Simulation summary

According to r²SCAN+rVV10, tetragonal dysprosium arsenate (I41/amd, #141) (remark: 4f moments left out) has a total magnetic moment per atom of 0.0 μ_B/atom.
At the r²SCAN+rVV10 level, orthorhombic ScZr2N3 (Immm, #71) shows a bulk modulus B of 252 GPa.
At the r²SCAN level, orthorhombic cadmium orthostannate (Pbam, #55) shows a static εr of 13.
At the r²SCAN+rVV10 level, α-titanium nitride bromide (Pmmn, #59) shows a heat of formation of -1.6 eV/atom.
According to r²SCAN+rVV10, the (101) surface of HfAl2Ge (I4/mmm) has a workfunction of 4.3 eV.
According to HSE06, Pr7MoNi8Bi8 (F-43m) (remark: 4f moments left out) has a maximum local magnetic moment of 1.22 Bohr magnetons and a net magnetization of 0.06 T.
At the r²SCAN level, the (100) surface of orthorhombic TlAsO2 (Pbcm, #57) shows a surface formation energy of 0.1 J/m^2.
At the GGA-PBEsol level, triclinic Y15Ag16SbSe32 (P1, #1) shows a heat of formation of -1.1 eV/atom.
According to HSE06, orthorhombic K2ZnSe2 (Ibam, #72) has a computed electronic band gap of 3.2 eV. In experiments on K2ZnSe2 (Ibam), the band gap is 3.4 eV (powder, diffuse reflectance).
According to r²SCAN, CaMnC (P42/nnm) has a computed electronic band gap of 0.0 eV.
At the r²SCAN level, triclinic Y2MoO3(SeO3)3 (P-1, #2) shows a computed electronic band gap of 3.2 eV.
At the r²SCAN level, the (111) surface of CrB-type manganese monoboride (remark: on (111), O next to Mn, H to B and Mn) shows an Ea(H2O* dissociation, r2SCAN) of 0.94 eV, a kinetic barrier to dissociative adsorption of H2O gas with the r2SCAN meta-GGA of 0.30 eV, a dissociative chemisorption energy of H2O with fragments on neighbouring sites at the r²SCAN level of -0.24 eV and an ETS for H2O dissociation in r2SCAN of 0.3 eV.